- MnIrBr6 [#148]: HISS (remark: doubtful) calculated bandgap 0.8 eV
- LaAuGa [#44]: DFT (r2SCAN) cell volume per atom 23 Å3/atom
- Li4Cl3Br [Pm-3m], +2.4% biaxial strain in the (001) plane, other dimensions held: PET-OMat-S (machine-learned potential) (remark: without LO-TO splitting) maximum zone-center phonon frequency (no LO-TO splitting) 278 cm^-1
- Mg2SiO4 [Fd-3m]: DFT-PBEsol wavenumber of the lowest-lying optical phonon at the Brillouin zone centre (negative if imaginary) 201.7 cm^-1, orientation-averaged phonon thermal conductivity at 300 K 31.79 W/mK, isotropic average of the lattice thermal conductivity tensor at 300 K in the absence of isotopic disorder 32.74 W/mK [measured: Mg2SiO4 (forsterite, Pnma): thermal conductivity = 3.3 W/(m K) (ceramic)]
- Nb2CSe2 [R-3m]: PBEsol+DMFT calculated bandgap 0.0 eV
- half-Heusler LiAlSn [#216]: DFT (r2SCAN) formation energy -0.2 eV per atom
- ZnP2 [I4122]: MN15-L effective mass of electrons 0.30 m_e
- ScCo4Zn [#216], [111] axis strained by +4.5%, remaining dimensions unchanged: DFT-PBEsol DOS within ~0.2 eV of EF 1.252 states/eV per atom, spin polarisation in the vicinity of the Fermi level -66.70 %, maximum spin magnetic moment on a single atom 1.363 μ_B, E_strained − E_unstrained 17.41 meV/atom, tension-positive uniaxial stress 9.827 GPa
- TiRuRhIn [#216]: PET-MAD-S 1.6 (machine-learned potential) shear modulus (VRH average) 88.79 GPa, modulus of elasticity (Hill average) 231.4 GPa, elastic tensor component C11 304.2 GPa, elastic tensor component C12 141.4 GPa, elastic tensor component C44 94.10 GPa, VRH Poisson's ratio 0.303
- Cu2ZnI4 [#121]: PET-MAD-S 1.6 (machine-learned potential) shear modulus (VRH average) 12.43 GPa, modulus of elasticity (Hill average) 31.85 GPa, elastic tensor component C11 32.97 GPa, elastic tensor component C12 17.72 GPa, elastic tensor component C13 20.47 GPa, elastic tensor component C33 35.60 GPa
- KVCl6 [#148]: DFT-PBEsol (remark: doubtful) effective mass of electrons 2.75 m_e
- K2TlVSe4 [#121], under uniaxial strain of -1% in the [001] direction: DFT (r2SCAN) (remark: without LO-TO splitting) maximum zone-center phonon frequency (no LO-TO splitting) 375 cm^-1
- Ga2In2TeS3Se2 [P1]: DFT (r2SCAN) cell volume per atom 27 Å3/atom
- CaMgS2 [#63]: DFT (r2SCAN) calculated bandgap 3.4 eV
- YCuSnSe2S [#9], +1.2% (100) biaxial strain: DFT (r2SCAN) unit-cell edge length a 4.076 Å, unit cell dimension b 13.35 Å, lattice parameter c 10.76 Å, D_calc 5.233 g cm⁻³, mean distance to the closest neighbouring atom 2.491 Å, smallest first-neighbour distance of copper 2.311 Å
- CaZnAsF [P4/nmm]: rev-vdW-DF2 (remark: doubtful) mh* (harmonic average over directions) 0.350 m_e
- Pb3GeSSe3 [#8]: hybrid DFT (HSE06) (remark: without LO-TO splitting) maximum zone-center phonon frequency (no LO-TO splitting) 200 cm^-1
- anti-NiAs-type NbN, under uniaxial strain of -1.6% in the [0001] direction: DFT-PBEsol wavenumber of the lowest-lying optical phonon at the Brillouin zone centre (negative if imaginary) 176.9 cm^-1, ab-plane electron-phonon resistivity at 300 K 14.31 micro-ohm cm, phonon-limited resistivity along the c axis at 300 K 11.52 micro-ohm cm, electron-phonon coupling strength λ 0.195, electronic MFP λe (T = 300 K) 15.48 nm [measured: unstrained NbN (Fm-3m): electron–phonon coupling constant = 0.906 (by McMillan's formula); unstrained NbN (cubic, Fm-3m): resistivity = 58 μΩ cm; unstrained NbN (phase not stated): resistivity = 78 μΩ cm]
- NbTiSi [#139]: DFT-PBEsol wavenumber of the lowest-lying optical phonon at the Brillouin zone centre (negative if imaginary) 135.6 cm^-1
- Ca2AgCuAs2 [P-6m2]: r²SCAN0 calculated bandgap 1.4 eV
- RbAgS [P-6m2]: B3PW91 calculated bandgap 1.6 eV
- MgLi2SnTe4 [#82], at a pressure of 3 GPa: AM05 calculated lowest direct band-gap energy E_dir 1.470 eV
- Pb2Ge2S3Se [R-3m]: AK13 (remark: doubtful) effective mass of electrons 0.26 m_e
- MgSbO2F [P21/m]: hybrid DFT (HSE06) calculated lowest direct band-gap energy E_dir 4.863 eV